First-principles data

Compound & Symmetry & Theory & ΔH$_{f}$ [eV/atom] & measured \\
\hline
HfMoSb$_{4}$ & Cm, No. 8 & DFT (LDA) & -0.3 & - \\
wurtzite-stannite Cu2ZnGeS4 & Pmn21 & DFT (r2SCAN) & -0.6 & - \\
YAu$_{2}$Al & P6$_{3}$/mmc, No. 194 & DFT (r2SCAN) & -0.8 & - \\
Mg3BiSb & P21/m & hybrid DFT (HSE06) & -0.4 & - \\
SrZnB$_{2}$O$_{5}$ & C2, No. 5 & PBE0 & -2.5 & - \\
BaAu$_{2}$S$_{2}$ & I4$_{1}$/amd, No. 141 & DFT (r2SCAN) & -1.1 & - \\
Ca$_{8}$PbBi$_{5}$ & I$\bar{4}$, No. 82 & r²SCAN+rVV10 & -1.0 & - \\
Sc$_{4}$PtGe$_{3}$ & Pmm2, No. 25 & DFT (r2SCAN) & -1.0 & - \\
NdNiRu & Imma, No. 74 & DFT (r2SCAN) & -0.2 & - \\
Ba$_{5}$Rh$_{6}$O$_{18}$ & Im$\bar{3}$, No. 204 & DFT (r2SCAN) & -1.6 & - \\
Sc$_{4}$AsTe$_{3}$ & Cmmm, No. 65 & r²SCAN+rVV10 & -1.4 & - \\
Gd2Cl3 & C2/m & DFT (r2SCAN) & -2.1 & - \\
L12 YPd$_{3}$ & - & DFT (r2SCAN) & -0.9 & formation enthalpy = -316 kJ/mol (direct synthesis calorimetry) \\
ordered Sc$_{0.5}$Ga$_{0.5}$N & Pmc2$_{1}$, No. 26 & hybrid DFT (HSE06) & -1.1 & - \\
Sc3ZnC & Pm-3m & DFT (r2SCAN) & -0.5 & - \\
YNiIn & P-62m & DFT (r2SCAN) & -0.5 & - \\
ordered Sr$_{0.8}$Ca$_{0.2}$O & R$\bar{3}$m, No. 166 & DFT (r2SCAN) & -3.0 & - \\
AgAlP$_{2}$Se$_{6}$ & C2, No. 5 & r²SCAN+rVV10 & -0.4 & - \\
CaPdP$_{2}$O$_{7}$ & Imma, No. 74 & DFT (r2SCAN) & -2.3 & - \\
Cu$_{3}$MgV$_{4}$O$_{14}$ & P1, No. 1 & r²SCAN+U+rVV10 & -2.0 & - \\
Fe$_{3}$Co$_{4}$Al & P4/mmm, No. 123 & DFT (r2SCAN) & -0.3 & - \\
NaFe$_{4}$As$_{2}$ & R$\bar{3}$m, No. 166 & DFT (r2SCAN) & -0.2 & - \\
TiAlGe & I4$_{1}$/amd, No. 141 & DFT (r2SCAN) & -0.4 & - \\
Ga$_{2}$Sb$_{2}$C$_{4}$N$_{2}$H$_{16}$Se$_{7}$ & C2/c, No. 15 & r²SCAN+rVV10 & -0.3 & - \\
InSbSe$_{3}$ & Pnma, No. 62 & HSE06+D3 & -0.5 & - \\
Pd$_{6}$Ag$_{3}$Ge & C2/m, No. 12 & DFT (r2SCAN) & -0.2 & - \\
GaAl2P3 & Cc & DFT (r2SCAN) & -0.7 & - \\
CaZn$_{2}$As$_{2}$ & P$\bar{3}$m1, No. 164 & r²SCAN+rVV10 & -0.8 & - \\
lanthanum diiodide & I4/mmm, No. 139 & vdW-DF3-opt2 & -1.5 & - \\
NbO(AsO$_{4}$) & P4/nmm, No. 129 & DFT (r2SCAN) & -2.1 & - \\
TbScS$_{3}$ & Pnma, No. 62 & r²SCAN+rVV10 & -2.3 & - \\
nickel orthogermanate & Fd$\bar{3}$m, No. 227 & DFT (r2SCAN) & -1.5 & - \\